compound, symmetry, system, observed, method, remark, result
WAs2, C2/m, -, -, r2SCAN+rVV10, -, net magnetic moment 0.0 μB per atom
Cs2AgI, Fm-3m, -, -, r2SCAN+rVV10, -, calculated band gap 2.2 eV
antiperovskite Li3OBr, Pm-3m, -, -, PBE, -, calculated least direct gap 4.40 eV
BaVO3, P6_3/mmc, -, -, PBE, -, volume 14 Å³ per atom
Be2SiO4, I-42d, -, -, HSE06, -, net magnetic moment 0.0 μB per atom
elpasolite Rb2KGaF6, Fm-3m, -, -, r2SCAN, -, formation energy -3.1 eV per atom
BaP2N4, P6322, -, -, DD-r2SCANH with spin-orbit coupling, -, calculated band gap 4.9 eV
In4Sn3O12, P-1, -, "In4Sn3O12 (rhombohedral, fluorite-related, R-3): density = 7.3 g/cm³ (theoretical (X-ray) density)", r2SCAN, -, density 7.22 g/cm³; energy above competing phases 34 meV/atom; cohesive energy 4.64 eV/atom
Na2CaMnCl6, R-3, -, -, r2SCAN+U, the magnetic order is undecided, net magnetic moment 0.5 μB per atom
KMo3S3, P6_3/m, -, -, r2SCAN+rVV10, -, formation energy -0.9 eV per atom
CoVO3F, P2_1/m, -, -, r2SCAN+U, -, lead of parallel spins over the best other order -1 meV per magnetic atom
NbSe2Cl2, C2/m, "gap: HSE06, wavelength: 589, thickness: 500", -, r2SCAN+rVV10 with independent particles and HSE06's gap, -, electronic permittivity by independent particles 6.77
Hg3Te2Se, P3_112, -, -, r2SCAN+rVV10, -, volume 29 Å³ per atom
Ti6OsPt, Pm-3, -, -, PBE, -, bulk modulus 160 GPa
CaCdBrF3, R3m, -, -, HSE06, -, calculated band gap 4.4 eV
NaTi2Cl6, P-31m, -, -, rev-vdW-DF2, -, formation energy -1.8 eV per atom
N3S3Cl3, P21/m, -, N3S3Cl3 (phase not stated): density = 2.09 g/cm³, r2SCAN+D4, -, density 2.19 g/cm³; energy above competing phases 389 meV/atom
ordered Li3Sn0.5Si0.5, Cm, -, -, "a learned potential, on a structure that the potential relaxed and DFT didn't", -, "volume by a learned potential, on a structure that it relaxed and DFT didn't 16.04 Å³ per atom; formation energy by a learned potential, on a structure that it relaxed and DFT didn't -0.303 eV per atom; energy above rivals by a learned potential, on a structure that it relaxed and DFT didn't 53 meV per atom"
ordered Ga0.25Al0.75N, I-42m, -, "Ga0.25Al0.75N (alloy, P63mc): band gap = 5.2 eV (film, doped, 295 K, photoluminescence)", HSE06, -, calculated least direct gap 4.62 eV
LaAl3(BO3)4, R32, -, -, r2SCAN, -, volume 9 Å³ per atom
ZrTe, P-6m2, -, -, r2SCAN+rVV10, -, formation energy -1.1 eV per atom
RbCu3O2, C2/c, -, -, HSE06, -, calculated band gap 2.8 eV
CuMnF6, I4/mmm, -, -, r2SCAN, -, volume 14 Å³ per atom
layered LiFeO2, R-3m, -, -, HSE06, -, calculated least direct gap 3.27 eV